compound  symmetry  system  method  remark  result  measured
rhombohedral LuGa2AlS6  R3  +1.5% biaxial strain in the (0001) plane  DFT (PBEsol)  -  orientationally averaged effective hole mass (harmonic average) 0.770 m0; energy difference ΔE with respect to the unstrained lattice 4.339 meV per atom; average in-plane normal stress (+ tensile, − compressive) 2.455 GPa  -
tetragonal MnCoPd3Ni3  P-4m2  -  DFT (PBE)  -  mean atomic volume 13.1 A^3/atom  -
monoclinic ordered In0.625Ga0.375Se0.625S0.375  Pm  -  r2SCAN+D3(BJ)  -  ΔHf -0.68 eV atom⁻¹  -
Mg2CdPbO4  P4mm  -  rev-vdW-DF2  -  calculated electronic band gap 0.22 eV  -
Ba5P4  Pnma  +1.6% uniaxial strain along [001], other dimensions held  B3LYP  -  calculated minimum direct energy gap 2.372 eV  -
tetragonal Ca2HfSnO6  P4/mmm  -  rSCAN  doubtful: it includes the strain energy of another functional's geometry  ΔHf -2.92 eV atom⁻¹  -
rutile MgF2  P42/mnm  -3.6% biaxial strain in the (001) plane, other dimensions held  DFT (PBEsol)  without LO-TO splitting  maximum zone-center phonon frequency (no LO-TO splitting) 563 cm^-1  unstrained MgF2 (rutile, P42/mnm): highest zone-centre phonon 511.2 cm⁻¹ (single crystal, 300 K, Raman spectroscopy)
rhombohedral CuNbO3  R-3c  +1% biaxial strain in the (0001) plane  DFT (PBE)  -  lattice parameter along the a axis 5.262 Å; cell length c 14.23 Å; ρ 5.968 g/cm3; average distance from each atom to its closest neighbor 2.015 Å; shortest bond length from O to its first coordination sphere 2.012 Å; maximum distance from O to its first-shell neighbors 2.024 Å  -
B11 TiAg  -  -  PET-OMAD-S (machine-learned potential)  without LO-TO splitting  maximum zone-center phonon frequency (no LO-TO splitting) 290 cm^-1  -
orthorhombic TaWAs2  Pmm2  -  PET-OMAD-S (machine-learned potential)  -  mean atomic volume 16.4 A^3/atom  -
tetragonal Ag2InNbO5  P4mm  -  r2SCAN meta-GGA  -  mean atomic volume 14.4 A^3/atom  -
orthorhombic Ge7C  Pmn2_1  -  PET-OMAD-S (machine-learned potential)  without LO-TO splitting  maximum zone-center phonon frequency (no LO-TO splitting) 545 cm^-1  -